HSE06 run on ZrO2 (space group Pca21), +1.2% shear strain between [001] and [010] finished: theoretical minimum direct energy gap = 5.631 eV; vs expt.: unstrained ZrO2 (monoclinic, P21/c): smallest direct gap 5.3 eV (electron energy loss spectroscopy)